Calculated properties

When InGa3Sb4 (indium gallium antimonide) (P3m1) (+1.5% equibiaxial strain in (0001)) is calculated with DFT-PBEsol, the cell volume per atom is 31 Å3/atom. We ran DFT-PBEsol on intermetallic Pd2PtNi5 (Cmmm) and found that its cell volume per atom is 12 Å3/atom. We ran vdW-DF-cx on NaZnCO3F (P-6m2) (at 2 GPa) and found that its cell volume per atom is 11 Å3/atom. We ran Stillinger-Weber (force field) on Cd5S4Se (R3m) (external pressure of 6 GPa) and found that its cell volume per atom is 23 Å3/atom. When SnHgNAs (R3m) is calculated with DFT-PBEsol, the cell volume per atom is 21 Å3/atom. When Mn3ZnMgLiO8 (R3m) (-2.25% equibiaxial strain in (0001)) is calculated with SevenNet-l3i5 (machine-learned potential), the cell volume per atom is 10 Å3/atom. We ran rev-vdW-DF2 on In2NP (P-6m2) and found that its cell volume per atom is 22 Å3/atom. We ran PBE+D3(BJ) on HfZrTa2Te8 (P2/m) (-1.2% uniaxial strain along [010]) and found that its cell volume per atom is 27 Å3/atom. We ran DFT-PBEsol on Mn2SSe (P-6m2) (-1% uniaxial strain along [1-100]) and found that its cell volume per atom is 16 Å3/atom. We ran AM05 on MAX-phase GaTa2C (+1% [0001] uniaxial strain) and found that its cell volume per atom is 14 Å3/atom. As measured, unstrained Si3N4 (P63/m) has a volume of 10.39 Å³/atom (200 K, diffraction). We ran PET-OMat-S (machine-learned potential) on β-silicon nitride (+1.5% [0001] uniaxial strain) and found that its cell volume per atom is 11 Å3/atom. When MgB2 (P6/mmm) is measured, the volume is 9.68 Å³/atom (diffraction). We ran WC on AlB2-type magnesium diboride (P6/mmm) and found that its cell volume per atom is 9 Å3/atom. In the lab, PtSc (Pm-3m) shows a volume of 17.45 Å³/atom (diffraction). When CsCl-type PtSc is calculated with DFT-PBEsol, the cell volume per atom is 17 Å3/atom. We ran DFT-PBEsol on hexagonal lanthanum(III) chloride (-2.4% equibiaxial strain in (0001)) and found that its cell volume per atom is 25 Å3/atom. In experiments on Ti (P63/mmc), the volume is 17.64 Å³/atom (diffraction). When titanium (Ti) (Fm-3m) is calculated with EAM (force field), the cell volume per atom is 18 Å3/atom. When SiGe (Ama2) is calculated with GFN1-xTB (tight binding), the cell volume per atom is 23 Å3/atom.